BSF (Amm2), neutral S interstitial, 24-atom cell, from the pure elements
functional: N12
remark: doubtful: it includes the strain energy of another functional's geometry
formation energy: 1.20 eV

NaInSe2 (R-3m), (11-20) surface, 9.9 Å film
functional: r2SCAN
ionization potential: 5.16 eV

In4RhIr3 (#139)
functional: r²SCAN+SOC
remark: doubtful: it includes the strain energy of another functional's geometry
formation energy: -0.21 eV per atom

(110) ordered AlP0.5As0.5 surface (#122), film 9.8 angstroms in thickness
functional: HSE06
calculated smallest direct gap: 1.929 eV

(001) VOF surface (#92), film 6.1 angstroms in thickness
functional: LDA
density of states within about 0.2 eV of the Fermi level: 0.485 states/eV per atom
spin polarisation near the Fermi level: 100 %
largest spin moment on one atom: 2.183 μB

K2TeBr6 (#14), Cl substitutional on Br (Cl_Br) (site 1 of 3), Cl doping level: 8.33%
functional: evGW0@r²SCAN
calculated widest gap near the Fermi level: 4.316 eV
calculated gap between filled and empty levels: 4.316 eV
lab value: undoped K2TeBr6 (P21/c): optical gap = 2.17 eV (optical)

Na4AgCl5 (R-3m), (11-20) surface, 5.9 Å film
functional: PBEsol
surface energy: 0.35 J/m²

ZnTi4N2 (#63), neutral Ti vacancy defect (v_Ti) (14-fold site), 42-atom supercell, referenced to the pure elements
functional: PBEsol
formation energy: 3.58 eV

V4Ru4Ni5 (I4/m), (100) surface, 13.8 Å film
functional: HSE06
calculated band gap: 0.00 eV

LaPdGaAl2, (100) film, about 9 Å thick ({100} on the underlying tetragonal axes), with In for the outermost Al
functional: PBEsol
mean distance to the nearest neighbour: 2.658 Å
height between the outermost atoms: 7.574 Å
distance from a replaced site to the nearest atom of the rest of the film: 2.703 Å

(11-20) Ni2PdCo surface (#160), film 5.1 angstroms in thickness
functional: PBEsol
net magnetic moment: 0.89 μB per atom

(001) MnScGe surface (#129), film 13.4 angstroms in thickness
functional: PBEsol
net magnetic moment: 0.70 μB per atom

InCuTiMg (#99)
functional: PBEsol
bulk modulus: 82 GPa

(0001) Cu3YMg3 surface (#176), film 10.9 angstroms in thickness
functional: r2SCAN
work function: 3.75 eV

(101) PtMg2 surface (#140), film 10.5 angstroms in thickness
functional: rMS-RPBEl
remark: doubtful
density of states within about 0.2 eV of the Fermi level: 0.396 states/eV per atom

CdCu2SiSSe3 (#8)
functional: r2SCAN
lattice constant a: 8.001 Å
lattice constant b: 8.030 Å
lattice constant c: 6.657 Å

(11-20) LaCaAsSe surface (#160), film 6.4 angstroms in thickness
functional: SevenNet-l3i5 (machine-learned potential)
surface energy: 0.92 J/m²

(100) Ni2PtRh surface (#119), film 5.5 angstroms in thickness
functional: r2SCAN
density of states within about 0.2 eV of the Fermi level: 1.219 states/eV per atom
spin polarisation near the Fermi level: -51.32 %
largest spin moment on one atom: 0.983 μB

2H-TaS2 (P63/mmc), Ge substituting for S, 1 in 16
functional: rev-vdW-DF2
remark: doubtful: it includes the strain energy of another functional's geometry
substitution energy: 2.65 eV

Ir3Sn4 (R-3m)
functional: r2SCAN
lattice constant a: 4.171 Å
lattice constant c: 28.35 Å
density: 12.27 g/cm³
mean distance to the nearest neighbour: 2.680 Å
shortest distance between two atoms: 2.640 Å

Sn4CuAu3 (#164)
functional: LDA
density of states within about 0.4 eV of the Fermi level: 0.360 states/eV per atom

ReTl2Cl2Br4 (#12)
functional: r²SCAN+rVV10
remark: not the ground state
net magnetic moment: 0.33 μB per atom

Ga4Mn2Sc (#139)
functional: r2SCAN
calculated band gap: 0.00 eV

InCu2Ag2 (#166)
functional: LDA
remark: doubtful: it includes the strain energy of another functional's geometry
formation energy: 0.17 eV per atom

WMoCu2Al8 (P312), Ga substituting for Al (next to 6 Al, 3 Cu and 3 W), 1 in 24
functional: r²SCAN+SOC
density of states within about 0.4 eV of the Fermi level: 0.534 states/eV per atom

Sn4HfS9Se (#8)
functional: HSEsol
remark: doubtful
hole mass (harmonic mean over directions): 0.470 m_e

TlLa2NaS4 (#10)
functional: HSE06
formation energy: -1.83 eV per atom

LaTa2Ru3 (P4/mmm), (110) surface, 4.4 Å film
functional: PBEsol
work function: 3.85 eV

NbHf4CN4 (#160), neutral Hf vacancy defect (v_Hf) (site 4 of 4), 30-atom supercell, referenced to the pure elements
functional: r²SCAN+SOC
remark: doubtful: it includes the strain energy of another functional's geometry
formation energy: 1.60 eV

CaZnGe (P-62m), (10-10) surface, 17.9 Å film
functional: HISS
calculated band gap: 0.00 eV

BaVS3 (Cmc21), (110) surface, 11.5 Å film
functional: PBEsol+DMFT
calculated band gap: 0.00 eV

(0001) Mn3Ge surface (#194), film 4.1 angstroms in thickness
functional: r2SCAN
net magnetic moment: 2.15 μB per atom